Simulation summary

Q: What does HSE06 give for Y2MnPt4As3 (space group P-4m2) (on the lattice of Y2MnNi4As3)?
A: The calculated E$_g$ is 0.00 eV.

Task: estimate the HSE06+D3(BJ) result for C$_{18}$H$_4$I$_4$N$_4$S$_4$ (space group P$\bar{1}$, triclinic).
Answer: calculated E$_g$ 2.12 eV

Task: estimate the LDA result for Fe2AgAl3 (space group P4/mmm).
Answer: calculated E$_g$ 0.00 eV

Q: What does r2SCAN+SOC give for HfGeW2Si2 (space group Amm2)?
A: The calculated E$_g$ is 0.00 eV.

Task: estimate the HSE06 result for Bi5 In1 Ta3 (space group P6/mmm, hexagonal) (-1% (10$\bar{1}$0) biaxial strain).
Answer: calculated E$_g$ 0.00 eV

In the lab, unstrained CrB2 (P6/mmm) shows a band gap of 0 eV (a metal, no gap).
Task: estimate the HSE06 result for AlB2-type CrB$_2$ (space group P6/mmm, hexagonal) (-1% (0001) biaxial strain).
Answer: calculated E$_g$ 0.00 eV

Q: What does LDA give for Al2 Ba1 O6 Sn1 (space group P4/mmm, tetragonal) (under 4 GPa pressure)?
A: The calculated E$_g$ is 0.00 eV.

Q: What does B3LYP give for Al1 K1 Se2 (space group I4/mcm, tetragonal) (-2.4% (001) biaxial strain)?
A: The calculated E$_g$ is 4.41 eV.

As measured, CdO (Fm-3m) has an optical gap of 2.29 eV (polycrystal, direct, Burstein-shifted, electron concentration 0.9 to 1.6e20 cm-3, photocurrent quantum yield spectra).
Task: estimate the HSE06 result for wurtzite CdO (space group P6$_3$mc, hexagonal) (uniaxial strain ε = +2% along [11$\bar{2}$0]).
Answer: calculated E$_g$ 1.11 eV

Task: estimate the rVV10 result for C6H4Br2O2S (space group Pc).
Answer: calculated E$_g$ 2.63 eV

Experiment gives S1 Se1 Ta1 (phase not stated) a band gap of 0 eV (a metal, no gap).
Q: What does rMS-RPBEl give for S1 Se1 Ta1 (space group R$\bar{3}$m, rhombohedral)?
A: The calculated E$_g$ is 0.00 eV.

Task: estimate the HSE06 result for Mg4 Nb2 O9 (space group P3, trigonal).
Answer: calculated E$_g$ 3.83 eV